Computed values

Calculations on Y2Ni3S2 (R-3m, rhombohedral) with r2SCAN meta-GGA yield a formation energy of -0.91 eV/atom.
With PET-MAD-S 1.6 (machine-learned potential), we obtain for TiMo3 (Cmmm) a formation energy of -0.08 eV/atom.
With PET-OMat-S (machine-learned potential), we obtain for GaAuLa (P63/mmc, hexagonal) a formation energy of -0.78 eV/atom.
With BLYP, we obtain for TiSiC2 (P-4m2, tetragonal) a formation energy of -0.20 eV/atom.
Calculations on B2 TlCa with DFT-LDA yield a formation energy of -0.57 eV/atom. Measurements on it find a formation enthalpy of -39 kcal/mol (CsCl type, 298 K).
With MACE-MPA-0 (machine-learned potential), we obtain for D022 VAl3 (I4/mmm) a formation energy of -0.27 eV/atom. When it is measured, the formation enthalpy is -111 kJ/mol, or -0.288 eV per atom (at 298 K, by calorimetry).
Calculations on ordered Ge0.75Si0.25 (P-4m2, tetragonal) with DFT (PBEsol) yield a formation energy of 0.01 eV/atom.
Calculations on ordered TaAs0.75P0.25 (C2, monoclinic) with PET-OMAD-S (machine-learned potential) yield a formation energy of -0.70 eV/atom.